We ran DFT (r2SCAN) on As1 Mg1 P1 Sn1 in Cc and found that its average electron effective mass is 0.13 m_0. We ran DFT (r2SCAN) on Cu1 Fr5 O2 Po1 in P4/mmm and found that its average electron effective mass is 0.37 m_0. We ran DFT (r2SCAN) on Nb1 Pt4 Ta3 in I4/mmm and found that its atomic volume is 16.1 A^3/atom. We ran HSE06+D3 on HfSe2 in R-3m (at 1 GPa) and found that its computed E$_g$^dir is 2.174 eV. When HfSe2 (1T, P-3m1) at ambient pressure is measured, the smallest direct gap is 2.02 eV (reflectivity). We ran DFT-LDA on Cd2 Fe3 Si1 in R$\bar{3}$m (+0.8% equibiaxial strain in (0001)) and found that its atomic volume is 13.4 A^3/atom. When C2 Nb2 Ti1 in Immm is calculated with SevenNet-0 (machine-learned potential), the frequency of the lowest Γ-point optical mode (negative values denote imaginary frequencies) is 167.0 1/cm. When Cd1 Mg1 O3 Zn1 in P$\bar{3}$m1 ([0001] axis strained by -3%, remaining dimensions unchanged) is calculated with DFT (r2SCAN), the average distance from each atom to its closest neighbor is 2.146 Å, the minimum distance from Mg to its nearest neighbors is 2.107 Å and the largest Mg–ligand distance in the first coordination shell is 2.116 Å. When RbCdP in P-6m2 is calculated with M11, the computed E$_g$^dir is 4.790 eV. When Cd1 Hg2 Se5 Zn2 in R3m (+1.2% equibiaxial strain in (0001)) is calculated with MS-PBEl, the strain energy E$_s$ is 2.072 meV/atom and the average in-plane stress (tensile positive) is 1.007 GPa. When In4AlP4As in Imm2 is calculated with SevenNet-l3i5 (machine-learned potential), the atomic volume is 25.8 A^3/atom. When Ba3Se2Te in P-3m1 is calculated with DFT (r2SCAN), the atomic volume is 39.0 A^3/atom. When Zr2MoB6 in P6/mmm is calculated with DFT (r2SCAN), the formation enthalpy is -0.79 eV/atom. When Au2 Ba1 Bi2 Ca1 in P$\bar{3}$m1 (in the unit cell of BaCaAu$_2$Sb$_2$) is calculated with hybrid DFT (HSE06) (remark: without LO-TO splitting), the highest phonon wavenumber at q = 0 (without LO–TO splitting) is 190 1/cm. When La1 O1 Sn1 in P4/nmm is calculated with BEEF-vdW, the atomic volume is 24.0 A^3/atom. We ran DFT (PBEsol) on B4 Fe1 W1 in Immm and found that its compression modulus is 291 GPa. We ran PET-OMat-S (machine-learned potential) on Mn3FeAl4 in P4/mmm (remark: doubtful: it relaxed to a cell whose proportions differ from the given one's by over 8%) and found that its atomic volume is 12.9 A^3/atom.